AlHf6SiC4 (space group P-6m2, No. 187) by optB88-vdW → electronic DOS in a window of about ±0.4 eV centered on the Fermi energy 0.251 states/eV per atom
HZO (space group R-3m, No. 166) by PBE → harmonic average of the effective mass of holes over crystal directions 0.706 m₀
Pd2BaGe2 (space group I4/mmm, No. 139), 8 GPa by revTPSS → electronic DOS in a window of about ±0.2 eV centered on the Fermi energy 0.738 states/eV per atom
Sn2CuAu (space group P-31m, No. 162), +2.4% [1-100] uniaxial strain by PET-OMat-S (machine-learned potential) → volume per atom 22.0 A^3/atom
Hg2Cd3S3Se2 (space group R3m, No. 160), (0001)-plane biaxial strain: -1% by PET-MAD-S 1.6+D3(BJ) (machine-learned potential) (remark: without LO-TO splitting) → highest optical phonon frequency at Γ 292 1/cm
MnTiO2Br2 (space group Pmm2) by rev-vdW-DF2 → formation enthalpy -1.98 eV/atom
BiSbSe3, sheet by PBE → average in-plane Young's modulus Y_2D 62.85 N/m
Al5WTi2 (space group Pmm2, No. 25) by revTPSS → electronic DOS in a window of about ±0.2 eV centered on the Fermi energy 0.569 states/eV per atom
silicon (space group Ia-3, No. 206) by WC → bulk elastic modulus 91 GPa; vs lab value: bulk modulus = 117 GPa (Si-III (bc8), pressure derivative fixed at 5, compression)
AuPd (space group R-3m, No. 166) by PBE → Fermi velocity averaged over the Fermi surface 4.966 10⁵ m/s
VWSe4 (space group P-6m2, No. 187), -0.75% [1-100] uniaxial strain by PBE+D3(BJ) → net spin moment 0.14 μ_B/atom
1T-ferrous chloride by LDA → net spin moment 1.33 μ_B/atom; vs lab value: FeCl2 (R-3m): saturation moment per atom = 1.467 μB (single crystal, in a saturating field, 4.2 K, saturation magnetisation above the metamagnetic transition)
HfTiO4 (space group P-4m2) by PBE (remark: without LO-TO splitting) → highest optical phonon frequency at Γ 680 1/cm
Ta2SiGe (space group Immm, No. 71) by r²SCAN → lattice parameter along the a axis 3.591 Å, lattice constant b 4.755 Å, lattice parameter c 7.570 Å, density ρ 11.89 g/cc, nearest-neighbor distance averaged over all atoms 2.586 Å
wurtzite GaSb (space group P63mc), started as wurtzite by PBEsol → density ρ 5.573 g/cc, nearest-neighbor distance averaged over all atoms 2.643 Å, lattice parameter along the a axis 4.308 Å, lattice parameter c 7.099 Å, d_min(Ga–any atom) 2.643 Å; vs lab value: GaSb (F-43m): density = 5.6137 g/cm³ (single crystal, 298 K)
wüstite (iron(II) oxide), initial symmetry I4/mmm by PBE → net spin moment 2.00 μ_B/atom
AgAl3 (space group R-3m) by PBE → Fermi velocity averaged over the Fermi surface 10.05 10⁵ m/s, directionally averaged bare plasma frequency 9.371 eV, ab-plane unscreened plasma frequency 9.307 eV, intraband plasma frequency ω_p (E ∥ c) 9.500 eV, direction-averaged ρλ 7.419 10⁻¹⁶ Ω m², basal-plane resistivity scaling figure of merit (ρ_0λ) 7.441 10⁻¹⁶ Ω m²
NbTaO5 (space group P2/m, No. 10), (100)-plane biaxial strain: +1% by PBEsol → theoretical smallest direct gap 1.732 eV
Ga3Al2N3Sb2 (space group R3m, No. 160) by rev-vdW-DF2 → density ρ 5.280 g/cc, nearest-neighbor distance averaged over all atoms 2.087 Å, lattice parameter along the a axis 3.170 Å, lattice parameter c 59.49 Å, average distance from the Sb site to its first coordination shell 2.715 Å
titanium diselenide, sheet by r²SCAN → work function 5.41 eV
In3PdNi2 (space group Cmmm, No. 65), 12 GPa by LDA → electronic DOS in a window of about ±0.2 eV centered on the Fermi energy 0.454 states/eV per atom
GaInPAs (space group I2_12_12_1, No. 24), -0.5% [010] uniaxial strain by PBE (remark: doubtful: the gap is so narrow that the bands may be inverted) → m_e* 0.02 m₀
ZnNi2Ca2 (space group C2/c, No. 15) by PBE → volume per atom 19.4 A^3/atom
Al3PNSb (space group Imm2), on the lattice of Ga3PNSb by PBE → theoretical band-gap energy 0.00 eV
OsFeSr2O6 (space group Fm-3m, No. 225), ε_biax = +3% in the (111) plane, all other strains zero by PBE → theoretical band-gap energy 0.00 eV
ZnMgAs2O7 (space group C2, No. 5), C2-type order, 33% pairs of dissimilar atoms by PBE+D4 → m_e* 0.34 m₀
Al3NPAs (space group P3m1), -2.4% biaxial strain in the (0001) plane by PBEsol → lattice parameter along the a axis 3.569 Å, lattice parameter c 9.232 Å, density ρ 3.274 g/cc, nearest-neighbor distance averaged over all atoms 2.131 Å, minimum first-shell distance around P 2.271 Å, maximum distance from P to its first-shell neighbors 2.349 Å
HfSnSi2O8 (space group Pm), +2% biaxial strain in the (001) plane by PBEsol → maximum distance from Si to its first-shell neighbors 1.941 Å, out-of-plane strain normal to (001) -2.127 %
Ni2TiBaSb2 (space group R3m, No. 160), -1% [0001] uniaxial strain by PBEsol → theoretical band-gap energy 0.00 eV
lead fluoride (space group Fm-3m, No. 225) by PBEsol → theoretical band-gap energy 4.23 eV; vs lab value: band gap = 5.0 eV (CaF2 type, approximate)
Pb2ZrTiO6 (space group Pmm2), -1% biaxial strain in the (001) plane by PBE → strain energy 0.904 meV per atom, average in-plane normal stress (+ tensile, − compressive) -0.903 GPa
PbSi3 (space group P-4m2, No. 115), lattice fixed to that of SnSi3 by PBEsol → electronic DOS in a window of about ±0.2 eV centered on the Fermi energy 0.066 states/eV per atom